crystal	space group	case	observed	theory	remark	ionization potential [eV]
hexagonal sodium bismuthide	P6$_{3}$/mmc, no. 194	(10$\bar{1}$1) slab, terminated by Na over 2 Na, from the bulk band edges	-	HSE06	-	2.96
AlInN$_{2}$	Pna2$_{1}$, no. 33	(100) slab, terminated by InN over Al, from the bulk band edges	-	HSE06	-	6.25
Y2As4O9	P-1	(010) surface, ending in YO over AsO, from the bulk band edges	-	HSE06	-	6.42
In$_{2}$PbS$_{4}$	Pnma, no. 62	(101) slab, terminated by S over In, from the bulk band edges	-	HSE06	-	7.12
Nb$_{2}$Mg$_{3}$O$_{8}$	Cmce, no. 64	(010) slab, terminated by O over MgNb, from the bulk band edges	-	HSE06	-	9.62
NbBa$_{2}$F$_{8}$	Cm, no. 8	(130) slab, terminated by F over 2 F, from the bulk band edges	-	HSE06	-	6.18
IrSrTeO$_{6}$	P312, no. 149	(10$\bar{1}$1) slab, terminated by 2 O over Ir, from the bulk band edges	-	HSE06	-	6.13
TlBe$_{2}$BO$_{3}$F$_{2}$	R32, no. 155	(0001) slab, terminated by a half-occupied layer of Tl over F, from the bulk band edges	-	HSE06	-	6.58
GdBa$_{2}$Cl$_{7}$	P2$_{1}$/c, no. 14	(010) slab, terminated by Cl over Gd, from the bulk band edges	-	r2SCAN+rVV10	-	7.62
paraelectric strontium bismuth tantalate	I4/mmm, no. 139	(001) slab, terminated by SrO over 2 O, from the bulk band edges	-	HSE06	-	4.83
InBa$_{2}$O$_{3}$F	P4/nmm, no. 129	(100) slab, terminated by InBa2O3F over InBa2O3F, from the bulk band edges	-	r²SCAN	-	3.85
La2Zn2O5	Pnma	(010) surface, ending in O over La, from the bulk band edges	-	r²SCAN	-	3.12
BiBa$_{2}$O$_{4}$	P1, no. 1	(10$\bar{1}$) slab, terminated by a half-occupied layer of BiO$_{2}$ over Ba, from the bulk band edges	-	r²SCAN	-	3.06
cotunnite (lead chloride)	Pnma, no. 62	(101) slab, terminated by Cl over Pb, from the bulk band edges	-	HSE06	-	7.68
CoKCs$_{2}$F$_{6}$	Immm, no. 71	(110) slab, terminated by a half-occupied layer of Cs over F, from the bulk band edges	-	HSE06	-	6.73
RbSbO$_{2}$	C2/c, no. 15	(010) slab, terminated by Rb over Sb, from the bulk band edges	-	r²SCAN	-	3.86
VBiCaO$_{5}$	Pbca, no. 61	(011) slab, terminated by O over O, CaV, O, O and BiO$_{2}$, from the bulk band edges	-	r²SCAN	-	6.79
K3NdV2O8	P21/m	(10-1) surface, ending in KO3 over KV, from the bulk band edges	-	HSE06	4f levels left out	6.60
MoLa$_{3}$O$_{7}$	P2$_{1}$2$_{1}$2$_{1}$, no. 19	(010) slab, terminated by 2 O (out of 3 O) over a half-occupied layer of La$_{2}$Mo$_{2}$, O (out of 3 O), O, La$_{4}$O$_{6}$, O, 3 O and La$_{2}$Mo$_{2}$, from the bulk band edges	-	r2SCAN+U	-	4.32
NiCu$_{4}$Si$_{2}$S$_{7}$	P1, no. 1	(1$\bar{2}$1) slab, terminated by 2 S (out of 7 S) over Cu$_{4}$NiSi$_{2}$, from the bulk band edges	-	r²SCAN	-	6.64
Ag2S2O7	P-1	(010) surface, ending in O over O, from the bulk band edges	-	HSE06	-	8.28
GdNO$_{5}$H$_{2}$	P2$_{1}$, no. 4	(10$\bar{1}$) slab, terminated by 2 O over H, from the bulk band edges	-	HSE06	-	8.10
lanthanum fluoride	P6$_{3}$cm, no. 185	(11$\bar{2}$0) slab, terminated by a half-occupied layer of F over F, from the bulk band edges	LaF3 (P-3c1): ionisation energy 11.7 eV (film, ultraviolet photoemission threshold)	r²SCAN	-	8.94
RhMgSr$_{2}$O$_{6}$	I4/m, no. 87	(110) slab, terminated by O over MgRhO$_{2}$, from the bulk band edges	-	r²SCAN	-	6.04
WTiZnBa$_{3}$O$_{9}$	P6$_{3}$mc, no. 186	(10$\bar{1}$0) slab, terminated by a half-occupied layer of Ba$_{2}$Zn$_{2}$ over O, from the bulk band edges	-	r²SCAN	-	4.82
Ti$_{4}$Y$_{3}$O$_{12}$	Pnma, no. 62	(100) slab, terminated by 2 O over Y and O, from the bulk band edges	-	r2SCAN+U	-	3.79
Gd2(C3H2O6)3·6H2O	R32	(0001) surface, ending in 3 H over 3 H, 3 O and Gd, from the bulk band edges	-	HSE06	-	7.15
potassium tetrabromopalladate(II)	P4/mmm, no. 123	(100) slab, terminated by a half-occupied layer of K over 2 Br, from the bulk band edges	-	HSE06	-	5.52
calcium tungstate	P2/c, no. 13	(001) slab, terminated by O over O, from the bulk band edges	-	HSE06	-	8.55
rock-salt sodium chloride	Fm$\bar{3}$m, no. 225	(210) slab, terminated by a half-occupied layer of NaCl over NaCl, from the bulk band edges	NaCl (Fm-3m): ionisation energy 9 eV	r²SCAN	-	7.04
GdP$_{5}$	P2$_{1}$/m, no. 11	(100) slab, terminated by a half-occupied layer of Gd over 3 P, 2 P, 2 P, 3 P, 2 Gd and 3 P, from the bulk band edges	-	HSE06	-	4.55
ScGaB$_{2}$O$_{6}$	R$\bar{3}$, no. 148	(01$\bar{1}$2) slab, terminated by BO over 2 O, from the bulk band edges	-	HSE06	-	9.35